Computed values

- Ba₃Cd₂O₃Se₂ [R3m, no. 160], start: r²SCAN: G0W0@r²SCAN least direct gap by G0W0 from r2SCAN 3.26 eV, excess of the least direct gap over the band gap by G0W0 from r2SCAN 0.00 eV
- BeB₂S₄ [I4̄, no. 82], start: r²SCAN: G0W0@r²SCAN least direct gap by G0W0 from r2SCAN 3.80 eV, excess of the least direct gap over the band gap by G0W0 from r2SCAN 0.00 eV
- calcium palladium bromide Ca₃PdBr₄ [P3̄m1, no. 164], start: r²SCAN: G0W0@r²SCAN least direct gap by G0W0 from r2SCAN 1.79 eV, excess of the least direct gap over the band gap by G0W0 from r2SCAN 0.00 eV
- rubidium thallium bromide RbTlBr₃ [C2/m, no. 12], start: r²SCAN: G0W0@r²SCAN least direct gap by G0W0 from r2SCAN 3.62 eV, excess of the least direct gap over the band gap by G0W0 from r2SCAN 0.02 eV
- vacancy-ordered double perovskite cesium hexabromoplatinate [Fm3̄m, no. 225], start: r²SCAN: G0W0@r²SCAN least direct gap by G0W0 from r2SCAN 3.57 eV, excess of the least direct gap over the band gap by G0W0 from r2SCAN 0.04 eV [experiment: optical gap = 1.88 eV (powder)]
- Lu2NbO5(OH) [Pc], start: r²SCAN: G0W0@r²SCAN least direct gap by G0W0 from r2SCAN 5.97 eV, excess of the least direct gap over the band gap by G0W0 from r2SCAN 0.04 eV
- InSBr (indium sulfide bromide) [P2₁/c, no. 14]: G0W0@r²SCAN least direct gap by G0W0 from r2SCAN 3.81 eV, excess of the least direct gap over the band gap by G0W0 from r2SCAN 0.00 eV
- Si₃O₆N [Cmc2₁, no. 36], start: r²SCAN: G0W0@r²SCAN least direct gap by G0W0 from r2SCAN 10.01 eV, excess of the least direct gap over the band gap by G0W0 from r2SCAN 0.02 eV